Calculated properties

Compound  Space group  Case  Method  Remark  Calculated band gap [eV]  experimental value
ordered Hf<sub>0.5</sub>Ti<sub>0.5</sub>S<sub>2</sub>  Pmn2<sub>1</sub>  -  B3LYP  -  1.6  -
ordered MgSe<sub>0.25</sub>Te<sub>0.75</sub>  R3m  -  HISS  -  3.2  -
Ga4AlP4As  Imm2  +1.6% biaxial strain in the (010) plane, other dimensions held  optB86b-vdW  -  1.2  -
CsClF  I4/mmm  -  LDA  -  3.1  -
ordered BeS<sub>0.5</sub>Se<sub>0.5</sub>  P-4m2  +1% biaxial strain in the (100) plane  HSE06  -  3.4  -
ordered TiTaSi<sub>0.25</sub>Ge<sub>0.75</sub>  Amm2  -2.4% biaxial strain in the (100) plane  HSE03  -  0.0  -
CaCdO<sub>2</sub>  P4/mmm  -  evGW0@r²SCAN  -  1.8  Cd0.5Ca0.5O (alloy, Fm-3m): optical gap 2.83 eV
AgCd<sub>2</sub>GaSe<sub>4</sub>  I-42m  -  revM11  -  5.6  AgCd2GaSe4 (Pmn21): band gap 1.7 eV (293 K, optical absorption edge)
ScNaTe2  R3m  -  GW (G₀W₀@r²SCAN)  -  2.2  ScNaTe2 (R-3m): band gap 1.2 eV (powder, optical absorption)
In4BNP4  R3m  on the lattice of Ga4BNP4  HISS  doubtful  0.5  -
ordered TiSi<sub>0.5</sub>Ge<sub>1.5</sub>  Amm2  on the lattice of Mo2SiGe3  HISS+SOC  -  0.0  -
Sr2PdPtH8  C2/m  -  HSE12+SOC  -  2.6  -
TiPdAu<sub>2</sub>  Pmmn  -  vdW-DF-C09  -  0.0  -
Zn6S5Te  Cm  +2% uniaxial strain along [010], other dimensions held  DD-RSH-CAM  -  2.3  -
barium scandium ruthenium oxide Ba2ScRuO6  R-3m  at the lattice parameters of Ba2LaRuO6  r²SCAN  -  0.9  -
Hf2Ti2O  P-3m1  on the lattice of Hf2Zr2O  HISS  -  0.0  -
Ca<sub>2</sub>MgY<sub>3</sub>Te<sub>3</sub>Se<sub>3</sub>  Cm  -  N12  -  0.0  -
KSbS2  C2/c  -  r²SCAN  -  1.8  band gap 1.67 eV (polycrystal, 300 K, database entry flagged as not calculated)
CaO2  C2/c  -  DD-PBE0  -  6.3  -
NbCu<sub>5</sub>  F-43m  at 6 GPa  WC  -  0.0  -
ordered PbSe<sub>0.75</sub>S<sub>0.25</sub>  Cm  -  r²SCANh  -  1.6  -
Cs<sub>2</sub>SrMnI<sub>5</sub>Br  I4mm  -  HSE06  -  3.8  -
Sn<sub>2</sub>ReMoS<sub>8</sub>  P3m1  -  optB88-vdW  -  0.0  -
In<sub>2</sub>Al<sub>5</sub>As<sub>4</sub>Bi<sub>3</sub>  R3m  -  HISS  -  0.0  -